Calculated properties

* Ga2InPAs2 [P3m1], -1.5% (0001) biaxial strain: GFN1-xTB (tight binding) mean atomic volume 24 A^3/atom
* ZrPd8 [I4/mmm]: DFT (PBEsol) mean atomic volume 15 A^3/atom
* NaCl-type gallium(III) phosphide: DFT (r2SCAN) mean atomic volume 17 A^3/atom [experiment: GaP (F-43m): volume = 20.24 Å³/atom (diffraction)]
* V2Pt3S4Se6 [P3m1], -0.75% (0001) biaxial strain: rev-vdW-DF2 mean atomic volume 20 A^3/atom
* orthorhombic indium(III) tungstate: PET-OMAD-S (machine-learned potential) mean atomic volume 19 A^3/atom [experiment: volume = 18.38 Å³/atom (diffraction)]
* In3GaAl2Sb6 [Cm], Cm order with 67% unlike pairs: DFT (r2SCAN) mean atomic volume 32 A^3/atom
* Ta8Ru3In [P4/mmm]: BEEF-vdW mean atomic volume 18 A^3/atom
* Na2SeS [P6_3mc], +1.6% (10-10) biaxial strain: DFT (r2SCAN) mean atomic volume 24 A^3/atom
* Ru2RhAl [P4/mmm]: PET-OMat-S (machine-learned potential) mean atomic volume 14 A^3/atom
* In3S4 [C2/m]: rVV10 mean atomic volume 24 A^3/atom [experiment: In3S4 (Fd-3m): volume = 22.02 Å³/atom (diffraction)]
* SrCd5Bi4 [P-3m1], uniaxially strained by +1% along [11-20]: DFT (r2SCAN) mean atomic volume 31 A^3/atom
* NbCrN [P4/nmm], +0.8% (100) biaxial strain: DFT (r2SCAN) mean atomic volume 11 A^3/atom [experiment: unstrained NbCrN (P4/nmm): volume = 11.36 Å³/atom (diffraction)]
* Pt3TeS3Se2 [P3m1]: rev-vdW-DF2 mean atomic volume 20 A^3/atom
* SrCuSn [P6_3/mmc]: vdW-DF3-opt1 mean atomic volume 26 A^3/atom
* In2Al6Sb5As3 [P3m1], -0.5% (0001) biaxial strain: PET-OMAD-S (machine-learned potential) mean atomic volume 28 A^3/atom
* zinc-blende AlP [F-43m]: SCAN mean atomic volume 20 A^3/atom
* Mo3GaC2 [P63/mmc]: DFT (PBEsol) mean atomic volume 12 A^3/atom
* In2Al5P6As [R3m], -0.75% biaxial strain in the (11-20) plane: DFT (PBEsol) mean atomic volume 22 A^3/atom
* Rb4CuAu3O8 [Cm], at 2 GPa: hybrid DFT (HSE06) mean atomic volume 20 A^3/atom
* MnPtSe3S [Pm], parallel (FM) spin order: DFT (LDA) mean atomic volume 19 A^3/atom
* Li7Cu [Fmmm]: vdW-DF2 mean atomic volume 17 A^3/atom
* TaV3Ir2Co4 [Cmmm]: DFT (PBEsol) mean atomic volume 12 A^3/atom
* Hg3ZnS4 [P-43m], P-43m order: DFT (PBEsol) mean atomic volume 24 A^3/atom
* Hf4SnS6Se4 [P3m1], at a pressure of 0.5 GPa: MACE-MPA-0+D3(BJ) (machine-learned potential) mean atomic volume 22 A^3/atom
* KAgMnCl6 [P312]: DFT (r2SCAN) mean atomic volume 28 A^3/atom
* In3B2As5 [Imm2], +1.5% biaxial strain in the (100) plane: PET-OMAD-S (machine-learned potential) mean atomic volume 22 A^3/atom
* SrPd5Ge2 [Immm], +1.2% biaxial strain in the (001) plane: PET-OMat-S (machine-learned potential) mean atomic volume 19 A^3/atom
* guanajuatite (bismuth triselenide): PET-MAD-S 1.6 (machine-learned potential) mean atomic volume 30 A^3/atom [experiment: volume = 28.11 Å³/atom (diffraction)]
* Nb11Cr [Cmmm]: DFT (PBEsol) mean atomic volume 17 A^3/atom
* La3Al4Ge2 [C2/m]: hybrid DFT (HSE06) mean atomic volume 24 A^3/atom
* In5C3N [P6_3mc], -1.5% (10-10) biaxial strain: DFT (r2SCAN) mean atomic volume 16 A^3/atom
* Ta4RhSn [I422]: DFT (PBEsol) mean atomic volume 18 A^3/atom